Task: estimate the DFT (r2SCAN) result for Be<sub>3</sub>Se<sub>3</sub>TeZn (Pm, monoclinic).
Answer: V/N 20 A^3/atom

Q: What does DFT-PBEsol give for Ba<sub>4</sub>SeTe<sub>3</sub> (Cmmm, orthorhombic) ((001) in-plane biaxial strain of +1.6%)?
A: The V/N is 41 A^3/atom.

Task: estimate the DFT-PBEsol result for AuTiZn (P6<sub>3</sub>/mmc, hexagonal).
Answer: V/N 16 A^3/atom

Q: What does DFT-PBEsol give for NbAg (P4/nmm)?
A: The V/N is 17 A^3/atom.

Q: What does DFT (LDA) give for CaO<sub>6</sub>Pb<sub>2</sub>Pt (Cmmm, orthorhombic) (under uniaxial strain of +1.5% in the [100] direction)?
A: The V/N is 14 A^3/atom.

Q: What does hybrid DFT (HSE06) give for Co3Si (Pm-3m) (+0.75% biaxial strain in the (111) plane)?
A: The V/N is 12 A^3/atom.

Task: estimate the PET-MAD-S 1.6 (machine-learned potential) result for Cu<sub>4</sub>NbRh (F-43m, cubic).
Answer: V/N 13 A^3/atom

Task: estimate the PET-OMat-S+D3(BJ) (machine-learned potential) result for GeKP (P3m1, trigonal).
Answer: V/N 25 A^3/atom

Q: What does DFT (r2SCAN) give for In6PSb5 (C222) (at 1 GPa)?
A: The V/N is 33 A^3/atom.

Task: estimate the rVV10 result for NbMo3S8 (R3m).
Answer: V/N 19 A^3/atom

Task: estimate the DFT-PBEsol result for BeCu<sub>2</sub>S<sub>4</sub>Si (I-42m, tetragonal).
Answer: V/N 16 A^3/atom

Q: What does DFT-PBEsol give for Nb<sub>3</sub>Pd<sub>2</sub> (I4/mmm, tetragonal)?
A: The V/N is 16 A^3/atom.

Q: What does DFT (r2SCAN) give for Br<sub>3</sub>KTl<sub>2</sub> (Immm, orthorhombic)?
A: The V/N is 37 A^3/atom.

Q: What does DFT-PBEsol give for Ge<sub>6</sub>O<sub>8</sub>Si (F-43m, cubic)?
A: The V/N is 16 A^3/atom.

Q: What does DFT (r2SCAN) give for HgTe (F-43m) (-1.2% biaxial strain in the (001) plane)?
A: The V/N is 35 A^3/atom.
Experimentally, unstrained HgTe (F-43m) has a volume of 34.01 Å³/atom (diffraction).

Q: What does HSE03 give for As<sub>2</sub>AuIn (P2/m, monoclinic)?
A: The V/N is 23 A^3/atom.